Pd2ZrTl in Fm-3m | r2SCAN | average volume per atom: 18.2 Å³/atom
CsAu2Bi2 in I4/mmm | PBE | average volume per atom: 32.5 Å³/atom
TlZnMoO4(OH) in Pnma, nonmagnetic calculation | r2SCAN+rVV10 | average volume per atom: 13.3 Å³/atom
Tl2CaZnF6 in Fm-3m | HSE06 | average volume per atom: 16.1 Å³/atom
niobium dioxyfluoride in Cc | r2SCAN | average volume per atom: 14.8 Å³/atom
Li3TlP in P-3m1 | r2SCAN | average volume per atom: 18.7 Å³/atom
Li2HgGeTe4 in I-4 | r2SCAN+rVV10 | average volume per atom: 31.1 Å³/atom
ThMo2SiC in Cmcm | r2SCAN | average volume per atom: 16.9 Å³/atom
Li3(NH2)2Br in C2 | HSE06+D3 | average volume per atom: 9.6 Å³/atom
delta-aluminum oxyhydroxide in Pmn21 | r2SCAN | average volume per atom: 7.0 Å³/atom [experiment: volume 7.05 Å³/atom (diffraction)]
CsLiZrTe3 in Cmcm | r2SCAN | average volume per atom: 33.9 Å³/atom
RbCrSnS4 in Pm | r2SCAN+rVV10 | average volume per atom: 25.3 Å³/atom
barium titanium sulfide in Pnma | r2SCAN | average volume per atom: 22.4 Å³/atom [experiment: BaTiS3 (P63/mmc): volume 22.92 Å³/atom (diffraction)]
Ni3CoO4 in I4/mmm | r2SCAN+U | average volume per atom: 9.3 Å³/atom
NaCuH3 in Pm-3m | PBE | average volume per atom: 8.6 Å³/atom
SrLa2Ga2O7 in I4/mmm | r2SCAN | average volume per atom: 12.8 Å³/atom
MgPdZn in P4/nmm | PBEsol | average volume per atom: 16.4 Å³/atom
NaGaTe2 in I4/mcm | r2SCAN+rVV10 | average volume per atom: 28.3 Å³/atom
dolomite-type BaSn(BO3)2 | r2SCAN+rVV10 | average volume per atom: 12.8 Å³/atom
marcasite FeS2 in Pnnm | r2SCAN | average volume per atom: 13.5 Å³/atom [experiment: volume 13.61 Å³/atom (diffraction)]
KZr2Te3 in P-6m2 | r2SCAN | average volume per atom: 28.5 Å³/atom
C15 LaPt2 in Fd-3m | r2SCAN | average volume per atom: 19.9 Å³/atom [experiment: volume 19.63 Å³/atom (diffraction)]
NaThGeH in P-6m2 | r2SCAN | average volume per atom: 18.5 Å³/atom
Cs2NaBiBr6 in I4/m | r2SCAN+rVV10 | average volume per atom: 36.2 Å³/atom